DFT results

crystal; symmetry; case; functional; result; expt.
YGe3; Cmcm; -; r2SCAN meta-GGA; "elongation of the equilibrium crystal habit 1.05; flatness of the Wulff construction 1.09; percentage of total facet area from the dominant form in the equilibrium morphology 26 %; ⟨γ⟩_Wulff 0.93 J/m^2; formation energy ΔE_f for a 5 nm crystallite -0.324 eV per atom; sphericity (Wulff construction) 0.96"; -
ordered Hf0.5Zr0.5N; R-3m; C(i); r2SCAN meta-GGA; Δμ_tot of the cell upon incorporation of a single C atom 0.00 μ_B; -
Co2NpGe2; I4/mmm; -; r2SCAN meta-GGA; net spin moment 0.00 μB per atom; -
HgCaO2; R-3m; -; r2SCAN+rVV10; V/N 17.0 A^3/atom; -
hexagonal Pd2Ge; -; -; revTPSS; V/N 14.6 A^3/atom; -
ordered Sn0.125Si0.875V2O7; R-3; -; HSE06 hybrid DFT; calculated E_gap 3.83 eV; -
y-yttrium disilicate; -; -; r2SCAN meta-GGA; "G 63 GPa; Young's modulus 160 GPa"; "Y2Si2O7 (C2/m): shear modulus = 65 GPa; Y2Si2O7 (beta (type C), C2/m): Young's modulus = 188 GPa (ceramic, 300 K, nanoindentation)"
kesterite copper zinc germanium sulfide; I-4; -; the study of doping limits (r2SCAN, against HSE06's band edges); "E_CBM − E_pin for n-type doping 0.90 eV; p-type Fermi-level pinning energy above the valence-band maximum 0.22 eV; doping limit (lesser of n-type and p-type) 0.22 eV"; -
Gd2(CN2)NI; Cmmm; -; r2SCAN meta-GGA; "G 42 GPa; Young's modulus 107 GPa"; -
SrV2O6 (strontium metavanadate); Pnma; -; r2SCAN+U; V/N 12.5 A^3/atom; volume = 12.49 Å³/atom (diffraction)
Zn4Au; I4/m; -; r2SCAN meta-GGA; bulk modulus B_0 110 GPa; -
AlF3; Cmcm; -; r2SCAN meta-GGA; V/N 12.2 A^3/atom; volume = 12.36 Å³/atom (diffraction)